Computed values

Within PBE0, Li2WO4 (R-3) is found to have an E_f of -2.30 eV atom⁻¹. Experimentally, it has a formation enthalpy of -2.3745 eV/atom (hexagonal, 298 K). K16N16O16ClF31 (No. 1) was studied in r2SCANh, where its E_f equals -1.40 eV atom⁻¹. KScZr2O2N2 (R3m) was studied in r²SCAN, where its E_f equals -2.44 eV atom⁻¹. Within r²SCAN, VNb4Te4 (No. 87) is found to have an E_f of -0.46 eV atom⁻¹. Within r²SCAN, Sn3ZrO8 (No. 10) is found to have an E_f of -2.32 eV atom⁻¹. TiSc2O5 (No. 63) was studied in r²SCAN, where its E_f equals -3.67 eV atom⁻¹. Within r2SCAN+rVV10, Cs2SbOF5 (No. 8) is found to have an E_f of -2.71 eV atom⁻¹. Ba26TmO26N (I4mm) was studied in r2SCAN0, where its E_f equals -2.70 eV atom⁻¹. Dy2O3 (dysprosium oxide) (No. 137) was studied in r²SCAN, where its E_f equals -3.85 eV atom⁻¹. Measurements on Dy2O3 (Ia-3) find a formation enthalpy of -1864 kJ/mol, or -3.864 eV/atom (powder, 298 K, solution calorimetry). Bi6Te2S (No. 164) was studied in r2SCAN+rVV10, where its E_f equals -0.18 eV atom⁻¹. Within r²SCAN, InNa5O4 (No. 59) is found to have an E_f of -1.58 eV atom⁻¹. Within r²SCAN, Al2HfO5 (Cmcm) is found to have an E_f of -3.42 eV atom⁻¹. Within r2SCAN+rVV10, Bi3SbSe6 (No. 26) is found to have an E_f of -0.39 eV atom⁻¹. Within rev-vdW-DF2, Nb2O5 (niobium pentoxide) (No. 59) is found to have an E_f of -2.79 eV atom⁻¹. Measurements on Nb2O5 (phase not stated) find a formation enthalpy of -455.2 kcal/mol (298 K, combustion calorimetry). Within r2SCAN+rVV10, zinc-blende GeSi (F-43m) is found to have an E_f of 0.01 eV atom⁻¹. Within HSEsol, Sn7In32TeS32 (No. 146) is found to have an E_f of -0.58 eV atom⁻¹. MoSeS (molybdenum sulfide selenide) (No. 186) was studied in HSE06+D3, where its E_f equals -0.86 eV atom⁻¹. Within r²SCAN, ordered Hf2IrPdSnSb0.5As0.5 (No. 6) is found to have an E_f of -0.66 eV atom⁻¹. Within r²SCAN, PdNiSr2B2N2 (No. 49) is found to have an E_f of -0.91 eV atom⁻¹. AlSc5N6 (No. 12) was studied in r²SCAN, where its E_f equals -1.99 eV atom⁻¹. Sc3Hf5N8 (R-3m) was studied in r²SCAN, where its E_f equals -2.06 eV atom⁻¹. Within r2SCAN+U, Li2CoSiO4 (lithium cobalt silicate) (No. 31) is found to have an E_f of -2.45 eV atom⁻¹. Within r²SCAN, HgFe2Mn (No. 129) is found to have an E_f of 0.09 eV atom⁻¹. Within r2SCAN+rVV10, GeTa2Te4 (No. 58) is found to have an E_f of -0.20 eV atom⁻¹. Zr22UCaO24N16 (No. 1) was studied in r2SCANh, where its E_f equals -2.90 eV atom⁻¹. Ga24In7SbP32 (No. 215) was studied in r2SCANh, where its E_f equals -0.44 eV atom⁻¹. Within r²SCAN, Ba2PbZrO6 (R-3) is found to have an E_f of -2.77 eV atom⁻¹. Within GGA-PBEsol, Cu6Y4Cs3O4I13 (No. 51) is found to have an E_f of -1.48 eV atom⁻¹. Within rev-vdW-DF2, GaMgCuSe3 (No. 9) is found to have an E_f of -0.70 eV atom⁻¹. Within r2SCAN+rVV10, YCI (C2/m) is found to have an E_f of -1.06 eV atom⁻¹. Within r2SCAN+U+rVV10, GeV2F12 (No. 4) is found to have an E_f of -2.81 eV atom⁻¹. Within r²SCAN, Be2Y (No. 227) is found to have an E_f of 0.08 eV atom⁻¹.